According to LDA, NiPt2La (P4/mmm, tetragonal) has a volume of 17 Å^3/atom. As measured, C28H16N2 (C2/c) at ambient pressure has a volume of 10.38 Å³/atom (190 K, diffraction). According to r²SCAN+D3(BJ), C28H16N2 (C2/c, monoclinic) (under 6 GPa pressure) has a volume of 8 Å^3/atom. At the r2SCAN level, Al8Cu3Ag (C222, orthorhombic) shows a volume of 15 Å^3/atom. According to MACE-MPA-0 (machine-learned potential), Sn3Cu7 (C2/m, monoclinic) has a volume of 15 Å^3/atom. At the PET-OMat-S (machine-learned potential) level, PbFe7 (I4/mmm, tetragonal) shows a volume of 13 Å^3/atom. Experimentally, CrNaSe2 (R-3m) has a volume of 20.34 Å³/atom (4 K, diffraction). According to r2SCAN, CrNaSe2 (R-3m, rhombohedral) has a volume of 21 Å^3/atom. According to PBEsol, CdSr5 (P4/mmm, tetragonal) has a volume of 45 Å^3/atom. According to r2SCAN, PbGe2SeTe2 (I4/mmm, tetragonal) has a volume of 28 Å^3/atom. At the r2SCAN level, Al7Ta6 (R-3m, rhombohedral) (under uniaxial strain of -3% in the [11-20] direction) shows a volume of 16 Å^3/atom. Experiment gives C3H9ClSi (P21/m) a volume of 11.72 Å³/atom (157 K, diffraction). According to HSE06+D3, C3H9ClSi (P21/m, monoclinic) has a volume of 11 Å^3/atom. When Pt2Te3 (R-3m) is measured, the volume is 23.54 Å³/atom (diffraction). According to PBEsol, Pt2Te3 (R-3m, rhombohedral) has a volume of 23 Å^3/atom. At the r2SCAN level, Ni4MnGe6 (I-42m, tetragonal) shows a volume of 15 Å^3/atom.